Computed values

AlGaP2 (space group Cm) / PBEsol (remark: doubtful) / conduction-band effective mass: 0.24 m0
In5GaSbAs5 (space group Cm) / AM05 / formation energy per atom: -0.20 eV atom⁻¹
Hg2ZnTe3 (space group Imm2), (0 1 0)-oriented surface, 13.8 Å thick film / PBE / CBM depth below vacuum: 4.47 eV
YNbO4 (space group P21) / PBEsol / computed bandgap energy: 2.57 eV [expt.: YNbO4 (C2/c): optical gap 4.4 eV (at an unstated temperature, from Tauc plots of transmittance, on a single crystal)]
RuIr2Si6 (space group I4/mmm), (1 0 0)-oriented surface, 3.9 Å thick film / PBEsol / computed bandgap energy: 0.00 eV
alpha-CuInSe2, (1 1 0)-oriented surface, 6.1 Å thick film / PBEsol / surface energy: 0.39 J m-2
In2GaAlO6 (space group R3), neutral point defect Al_Ga, 40-atom simulation cell, with respect to the elemental phases / PET-OMAD-S (machine-learned potential) / formation energy: -2.80 eV
Mo / optB86b-vdW / near-Fermi-level density of states (DOS, window half-width ≈ 0.4 eV): 0.654 states/eV per atom / ħω_p (directional average): 8.748 eV / ρ0λ averaged over transport directions: 5.907 10⁻¹⁶ Ω m² [expt.: plasma energy 7.46 eV (Drude fit by eye to infrared optical constants); Mo (Im-3m): product of resistivity and mean free path 7.7 10⁻¹⁶ Ω m² (film, 295 K, by Fuchs' model, Fuchs-Sondheimer fit of resistivity against thickness)]
SnGeS2Se2 (space group Pm), two-dimensional crystal, 2L / r²SCAN+D3(BJ) (remark: doubtful) / CBM depth below vacuum: 5.96 eV
TiO2 (space group P3221) / LDA / V/N: 15.8 A^3/atom [expt.: TiO2 (P42/mnm): volume 10.39 Å³/atom (diffraction)]
LiAgTe (space group F-43m), (1 1 0)-oriented surface, 9.2 Å thick film / HSE06@PBE / computed Eg (direct): 2.011 eV
NbWMo (space group Fmm2) / PET-OMat-S (machine-learned potential) / formation energy per atom: -0.05 eV atom⁻¹
CdPb3S2Se2 (space group I4/mmm) / PBEsol / ΘD (elastic): 217.9 K
TaWS4 (space group P-6m2), point defect Cr_Ta, site fraction 1/4 / optB88-vdW / near-Fermi-level density of states (DOS, window half-width ≈ 0.4 eV): 0.338 states/eV per atom
Al3InSb4 (space group P-43m), P substituting for Sb, 1 in 16 / PBEsol / lattice parameter a: 6.207 Å / average of the 4 shortest interatomic distances from the doping site: 2.468 Å / per-atom volume change ΔV/V0: -2.160 %
CsRbTl2Cl6 (space group F-43m) / PBEsol+D3 (remark: doubtful: it includes the strain energy of another functional's geometry) / mixing enthalpy with respect to Fm-3m CsTlCl3 and Fm-3m RbTlCl3: 0.058 meV per atom
Hf6CN5 (space group C2/m), (1 0 0)-oriented surface, 13.5 Å thick film / PBEsol / vacuum work function: 2.28 eV
InGa2Al3Sb6 (space group P31m), (10-10)-oriented surface, 6.7 Å thick film / PBE / E_vac − E_VBM: 5.01 eV
IrCuAl2 (space group P4/mmm), (110) surface, 8.4 Å film / PBE / vacuum work function: 4.76 eV
WSiGe (space group Cmmm), point defect Sn_Ge, 25% Sn-doped / LDA / near-Fermi-level density of states (DOS, window half-width ≈ 0.4 eV): 0.199 states/eV per atom
BeZn3S3Se (space group R3m), (11-20)-oriented surface, 5.6 Å thick film / PBEsol / E_vac − E_VBM: 6.03 eV
CsCrS2 (space group R-3m), (11-20)-oriented surface, 7.3 Å thick film / PBEsol / magnetization M: 0.75 μ_B/atom
NaYS2 (space group R-3m), (11-20) surface, 3.9 Å film / HSE06@PBE / CBM depth below vacuum: 2.15 eV
B2NP (space group P3m1), (11-20)-oriented surface, 4.3 Å thick film / revPBE (remark: doubtful: it includes the strain energy of another functional's geometry) / surface energy: 0.38 J m-2